According to r2SCAN meta-GGA, a neutral Ir antisite on the Pt site (next to 2 Pd, 2 Pt and 6 Si) in monoclinic IrPdPt2Si4 (Pm) (periodic cell with 32 atoms) has a density of electronic states g(E) within roughly 0.4 eV on either side of the Fermi level of 0.212 states/eV per atom.

At the HSE06@PBE level, the (0 0 1) surface of monoclinic GeO4Sn (P2_1/c) (7.4 Å thin film) shows a theoretical band gap of 2.30 eV.

According to GGA-PBEsol, SnPb3S4 (Pm-3m) has a V/N of 25.2 Å³/atom.

At the DFT-LDA level, a neutral vacant Si site in cubic NiSi2 (nickel disilicide) (Fm-3m) (periodic cell with 24 atoms) shows a density of electronic states g(E) within roughly 0.4 eV on either side of the Fermi level of 0.278 states/eV per atom.

According to HSE06@PBE, the (10-10) surface of trigonal KAlMo2O8 (potassium aluminum molybdate) (P-3m1) (9.7 Å thin film) has an ionisation energy of 7.64 eV.

At the SevenNet-l3i5 (machine-learned potential) level, the (1 1 0) surface of chernovite-(Y) (yttrium arsenate) (10.0 Å thin film) shows a surface energy σ of 0.78 J/m2.

According to PBE+D3(BJ), monoclinic MoS6W2 (Cm) has an a of 15.09 Å, a lattice parameter b of 3.155 Å, a c lattice constant of 7.033 Å, a theoretical density of 6.999 g/cm3, an average distance from each atom to its closest neighbor of 2.403 Å and a β (conventional cell) of 111.7 degrees.

At the LAK level, monoclinic AsGa5N2PSb (Cm) (remark: doubtful: it includes the strain energy of another functional's geometry) shows a ΔEf of -0.24 eV per atom.

According to GGA-PBEsol, the (1 0 0) surface of tetragonal Al3AuLa (I4mm) (6.5 Å thin film) has a surface energy σ of 1.39 J/m2.

According to MACE-MPA-0 (machine-learned potential), orthorhombic P3Ru3ScZr2 (Amm2) has a bulk elastic modulus of 221 GPa.

At the GGA-PBE level, the (1 1 0) surface of orthorhombic HfSi4Ti (F222) (8.5 Å thin film) shows an E_vac − EF of 4.09 eV.

According to MACE-MPA-0 (machine-learned potential), Nb substituting for Hf in Pb2HfTiO6 (Amm2) (1 in 4) has a substitutional energy of 2.66 eV.

At the r2SCAN meta-GGA level, diamond cubic tin shows a density of electronic states g(E) within roughly 0.4 eV on either side of the Fermi level of 0.053 states/eV per atom, a Hill-averaged shear modulus GH of 25.04 GPa, a Hill-averaged Young's modulus of 62.87 GPa, a single-crystal elastic constant C11 of 66.58 GPa, a single-crystal elastic constant C12 of 31.03 GPa and a single-crystal elastic constant C44 of 31.49 GPa. Experiment gives it a C11 of 69 GPa (semiconducting form), a C12 of 29.3 GPa (gray tin) and a C44 of 32 GPa (inelastic neutron scattering data). Experiment gives Sn (β (tetragonal), I41/amd) a shear modulus of 20.6 GPa. Experiment gives Sn (β, I41/amd) a Young's modulus of 50 GPa (298 K).

According to r2SCAN meta-GGA, an In substitutional on Ru in 4H-barium ruthenate (sublattice concentration 1/8) (remark: doubtful: it includes the strain energy of another functional's geometry) has a substitutional energy of -0.74 eV.

At the r2SCAN meta-GGA level, the (10-10) surface of trigonal N3V2Zr (P-3m1) (5.2 Å thin film) shows a density of electronic states g(E) within roughly 0.2 eV on either side of the Fermi level of 0.448 states/eV per atom.

At the PET-OMat-S (machine-learned potential) level, the (0 1 0) surface of monoclinic Co4HfSi4Zr (C2/m) (7.5 Å thin film) shows a surface energy σ of 2.43 J/m2.